According to GGA-PBE, a (11-20)-oriented trigonal In2PAs surface (P3m1) (t_film = 8.4 Å) has an E_vac − E_VBM of 5.23 eV.
According to r²SCAN+D3(BJ), rhombohedral YInScAlO6 (R3) has a calculated largest gap near E_F of 4.109 eV and a calculated energy gap between occupied and unoccupied states of 4.109 eV.
At the r²SCAN level, a neutral vacancy on the carbon sublattice in rhombohedral Zr2CN (R-3m) (28-atom host supercell, chemical potentials taken from the elemental phases) (remark: doubtful: it includes the strain energy of another functional's geometry) shows a formation energy of 1.99 eV.
At the PW91 level, the (11-20) surface of FeMo2 (P-3m1) (8.7 Å film) shows a net spin moment of 0.83 Bohr magnetons per atom.
At the GGA-PBE level, trigonal Ta2W2CN3 (P3m1) shows a calculated band gap E_g of 0.00 eV.
At the GGA-PBEsol level, a (100) slab of monoclinic IrCo6 intermetallic (C2/m) (t_film = 8.2 Å) shows a work function Φ of 4.79 eV.
At the HSE06@PBE level, a (11-20)-oriented wurtzite cadmium(II) telluride surface (P63mc) (t_film = 4.6 Å) shows an E_vac − E_VBM of 5.98 eV. As measured, CdTe (F-43m) has an ionisation energy of 5.8 eV.
According to GGA-PBE, a (11-20)-oriented δ-tungsten mononitride surface (t_film = 10.0 Å) has a work function Φ of 4.46 eV. Measurements on WN (phase not stated) find a work function of 5 eV (capacitor top electrode material).
At the GGA-PBEsol level, a (010) slab of orthorhombic MgZnO2 (magnesium zinc oxide) (Pmmn) (t_film = 8.5 Å) shows a surface energy per unit area of 0.88 J m⁻².
According to HSE06@PBE, monoclinic WMoS4 (tungsten molybdenum sulfide) (Pm) has a calculated E_g^dir of 2.126 eV. Experimentally, Mo0.5W0.5S2 (alloy, 2H, P63/mmc) has a smallest direct gap of 1.94 eV (80 K, reflectance spectroscopy).
At the GGA-PBEsol level, a (110) slab of orthorhombic TiWSi4 (titanium tungsten silicide) (F222) (t_film = 4.0 Å) shows an average DOS within approximately ±0.2 eV of the Fermi level of 0.602 states/eV per atom.
At the rigid-ion Morse (force field) level, MgZnSc3AlO8 (R3m) shows a Voigt–Reuss–Hill shear modulus of 75.52 GPa, a modulus of elasticity (Hill average) of 197.9 GPa, a maximum phonon frequency at Γ (simulation cell) of 796.5 cm^-1, an enthalpy of mixing ΔH_mix from the F-43m end members MgZnAl4O8 and MgZnSc4O8 of 45.76 meV/atom, a ν_VRH of 0.310 and an aggregate compressional wave velocity V_P of 8.314 km/s.